Q: What does PBE give for CsBi [P4_1]?
A: The computed band gap is 0.47 eV.

Q: What does HSE06 give for SrThF6 [Cmmm]?
A: The computed band gap is 8.92 eV.

Task: estimate the r2SCAN result for Ti2BN [Cmcm].
Answer: computed band gap 0.00 eV

Q: What does r2SCAN give for K2HfF6 [Cmcm]?
A: The computed band gap is 7.50 eV.

Task: estimate the DD-RSH-CAM with spin-orbit coupling result for BaMgAsH [P3m1].
Answer: computed band gap 2.65 eV

Task: estimate the r²SCAN+D4 result for NaCl-type ScS.
Answer: computed band gap 0.00 eV
Experimentally, it has a band gap of 0 eV (a metal, no gap).

Q: What does HSE06 give for Bi2O2Te [I4/mmm]?
A: The computed band gap is 0.35 eV.

Q: What does HSE06 give for ordered Se3Br1.5Cl0.5 [P1]?
A: The computed band gap is 1.56 eV.

Task: estimate the DD-r²SCANH with spin-orbit coupling result for HgBrCl [P2_12_12_1].
Answer: computed band gap 4.48 eV

Task: estimate the r²SCAN+rVV10 result for Ba2ThP2S [P-3m1].
Answer: computed band gap 0.95 eV

Task: estimate the PBE result for LiBF4 [P-43m].
Answer: computed band gap 8.33 eV

Q: What does PBE give for Y2Ir3Si5 [Ibam]?
A: The computed band gap is 0.00 eV.
As measured, it has a band gap of 0 eV (a metal, no gap).

Task: estimate the r2SCAN result for LaIr4PbB4 [F222].
Answer: computed band gap 0.00 eV

Task: estimate the HSE06 result for Tl3BaInTe3 [Fmm2].
Answer: computed band gap 0.45 eV

Q: What does r²SCANh give for LuBiO3 [P2_1/m]?
A: The computed band gap is 3.61 eV.

Q: What does HSE06 give for Ba2YTaO6 [Fm-3m]?
A: The computed band gap is 5.00 eV.
When it is measured, the band gap is 4.6 eV (powder, diffuse reflectance).

Q: What does r2SCAN give for LuNi4Bi [F-43m]?
A: The computed band gap is 0.00 eV.

Q: What does HSE06 give for demicheleite-(Cl) (BiSCl) [Pnma]?
A: The computed band gap is 2.52 eV.
In the lab, it shows a band gap of 1.89 eV (experimental value quoted from Springer Materials).

Q: What does HSE06 give for Li3CaMg2Bi3 [Imm2]?
A: The computed band gap is 1.28 eV.

Q: What does HSE06 give for BaSr2TiS5 [I4/mcm]?
A: The computed band gap is 2.05 eV.

Task: estimate the HSE06 result for MgGa2Te4 [I-42m].
Answer: computed band gap 1.24 eV

Q: What does HSE06 give for LuAlF6 [P312]?
A: The computed band gap is 9.97 eV.

Task: estimate the HSE06 result for MgSiTe3 [Pcca].
Answer: computed band gap 2.25 eV

Q: What does HSE06 give for BaAl(BO3)F2 [P6_3/m]?
A: The computed band gap is 8.30 eV.
Measurements on BaAl(BO3)F2 (P-62c) find an optical gap of 7.52 eV (UV absorption edge).

Q: What does DD-r²SCANH give for Na3PO4 [Pmn21]?
A: The computed band gap is 8.73 eV.

Task: estimate the HSEsol result for Cs2As3 [Fmmm].
Answer: computed band gap 0.92 eV

Task: estimate the r2SCAN result for CsRbZrF6 [F-43m].
Answer: computed band gap 7.88 eV

Task: estimate the DD-RSH-CAM with spin-orbit coupling result for Pb2YF7 [C2/c].
Answer: computed band gap 7.25 eV

Q: What does r²SCAN+D4 give for RhO(OH) [Pca21]?
A: The computed band gap is 1.41 eV.

Task: estimate the r²SCAN+U result for Na2NiF5 [Immm].
Answer: computed band gap 1.51 eV

Q: What does G0W0 with spin-orbit coupling give for PdCl2 [C2/m]?
A: The computed band gap is 2.49 eV.

Task: estimate the r²SCAN+rVV10 result for NaOH·3H2O [Cm].
Answer: computed band gap 4.88 eV